Simulation summary

We ran r2SCAN on rhombohedral Na6Ga5As5O3 (R3m) and found that its cell volume per atom is 19.0 Å^3/atom.
When tetragonal NaAlTe2 (I-42d) is calculated with HSE06, the cell volume per atom is 34.0 Å^3/atom.
We ran r2SCAN on tetragonal CoPdP (P4/nmm) and found that its cell volume per atom is 12.4 Å^3/atom.
When orthorhombic RbMn2ScTe4 (Cmme) is calculated with r²SCAN+rVV10, the cell volume per atom is 37.4 Å^3/atom.
We ran r²SCAN+D4 on rhombohedral SbSI3Cl6 (R-3m) and found that its cell volume per atom is 32.3 Å^3/atom.
When triclinic K3Hg2In3O8 (P-1) is calculated with r2SCAN, the cell volume per atom is 15.7 Å^3/atom.
When tetragonal bismuth oxysulfide (P4/nmm) is calculated with optB86b-vdW, the cell volume per atom is 19.0 Å^3/atom.
We ran r²SCAN+U on Ca2Mn2AsF5 (I4mm) and found that its cell volume per atom is 15.7 Å^3/atom.
When tetragonal LiCuGe (P-4m2) is calculated with r2SCAN, the cell volume per atom is 14.0 Å^3/atom.
When hexagonal LiGeCl3 (P6_3) is calculated with rev-vdW-DF2, the cell volume per atom is 23.2 Å^3/atom.
When cubic Ta2O3Br4 (I4_132) is calculated with r2SCAN, the cell volume per atom is 33.6 Å^3/atom.
When trigonal lithium iron sulfide (P3m1) is calculated with r²SCAN+rVV10, the cell volume per atom is 16.0 Å^3/atom.
We ran r²SCAN+rVV10 on orthorhombic Au12S3Br4 (Fmm2) and found that its cell volume per atom is 24.4 Å^3/atom.
We ran PBE on monoclinic potassium hexaiodotellurate and found that its cell volume per atom is 45.6 Å^3/atom.
When monoclinic TlZr2O5F (Cm) is calculated with r²SCANh, the cell volume per atom is 12.1 Å^3/atom.
When KLi2Bi (Fm-3m) is calculated with r2SCAN, the cell volume per atom is 24.7 Å^3/atom.
When orthorhombic H5BNCl (Cmc2_1) is calculated with r²SCAN+rVV10, the cell volume per atom is 9.7 Å^3/atom. Experiment gives H5BNCl (Cmc21) a volume of 10.29 Å³/atom (150 K, diffraction).
We ran PBE on hexagonal Ta3V2Ga3C (P6_3/mcm) and found that its cell volume per atom is 14.3 Å^3/atom.
When orthorhombic K2VAsO5 (Pmc2_1) is calculated with r2SCAN, the cell volume per atom is 16.6 Å^3/atom.
When hexagonal Er3Nb2B10 (P6/mmm) is calculated with PBE, the cell volume per atom is 10.5 Å^3/atom.
We ran r2SCAN on hexagonal GdNb2B6 (P6_3/mmc) and found that its cell volume per atom is 10.1 Å^3/atom.
We ran r²SCAN+U on tetragonal Rb2MnBr4 (I4/mmm) and found that its cell volume per atom is 35.0 Å^3/atom.
When Re5OsC2 (P-3m1) is calculated with r2SCAN, the cell volume per atom is 12.3 Å^3/atom.
We ran r²SCAN+rVV10 on rhombohedral NaBaAu3Sb2 (R-3m) and found that its cell volume per atom is 28.3 Å^3/atom.